Simulation summary

| formula | symmetry | case | functional | volume [Å³/atom] | experiment |
|---|---|---|---|---|---|
| Zn2Sn2Ge2P2BiAs | P1 | 1 + 1 superlattice | PET-MAD-S 1.6 (machine-learned potential) | 23.3 | - |
| TaTiSi4 | No. 22 | 1 + 1 superlattice | r2SCAN | 14.2 | - |
| Zr2PdPtCu2In2 | No. 115 | 1 + 1 superlattice | PBEsol | 16.9 | - |
| WCr2 | Fd-3m | - | PBEsol | 12.7 | - |
| Mo2RhCo | No. 139 | - | PBEsol | 13.4 | - |
| NbSeSH | P3m1 | 3 + 3 superlattice | HSE06+D3(BJ) | 14.7 | - |
| Pd4TeS | No. 164 | 2 + 2 superlattice | r2SCAN+rVV10 | 17.6 | - |
| θ-TaN | P-6m2 | - | HSE06 | 10.7 | volume 10.78 Å³/atom (diffraction) |
| BaSrHgSn | P4/mmm | 1 + 1 superlattice | PET-MAD-S 1.6 (machine-learned potential) | 34.4 | - |
| W2IrPt | No. 25 | 1 + 1 superlattice | SevenNet-0 (machine-learned potential) | 15.5 | - |
| InAl2GaAsPSb2 | P1 | 1 + 1 superlattice | r2SCAN | 26.4 | - |
| IrPtAl2 | No. 166 | 2 + 2 superlattice | PET-MAD-S 1.6 (machine-learned potential) | 14.0 | - |